Computed values

ordered InP0.6As0.4 [C2]
functional: AM05
computed bandgap: 0.2 eV
experimental value: InP0.6As0.4 (alloy, F-43m): band gap = 0.93 eV (film, 4 K, photoluminescence)

L12 TiPt3 [Pm-3m], -2% uniaxial strain along [111]
functional: MGGAC
computed bandgap: 0.0 eV

SiO2 [Ibam], -2.4% biaxial strain in the (010) plane
functional: HSE
computed bandgap: 7.7 eV
experimental value: unstrained SiO2 (phase not stated): band gap = 9.0 eV (300 K)

α-MgSO4
functional: GGA-PBEsol
computed bandgap: 5.6 eV

Ga3BNAs3 [Amm2]
functional: r²SCAN
computed bandgap: 0.0 eV

In3Ga2AsSb4 [R3m]
functional: HISS
remark: doubtful
computed bandgap: 0.4 eV

Na3Ba2CaP2Bi [Amm2]
functional: HISS
computed bandgap: 1.5 eV

HfPtAg2 [I4/mmm]
functional: HISS
computed bandgap: 0.0 eV

TaCo2B2 [I4/mmm], -0.75% biaxial strain in the (110) plane
functional: GGA-PBEsol
computed bandgap: 0.0 eV

GeSi2 [I-4m2], -2.4% uniaxial strain along [001]
functional: PBE0
computed bandgap: 1.4 eV

ZnSiN2 [P3m1], -0.75% uniaxial strain along [11-20]
functional: HSE
computed bandgap: 2.1 eV

CuGaGe [F-43m]
functional: HISS
computed bandgap: 0.0 eV

PbHg2ZnTe4 [Pmm2]
functional: TASK
computed bandgap: 0.8 eV

Cu2HgSiSe4 [I-42m], -3% biaxial strain in the (001) plane
functional: HSE
computed bandgap: 1.2 eV

Pb3CdS2Se2 [R3m], -3% uniaxial strain along [11-20]
functional: r²SCANh+SOC
computed bandgap: 0.9 eV

Y2Si3 [Imm2]
functional: HISS+SOC
computed bandgap: 0.0 eV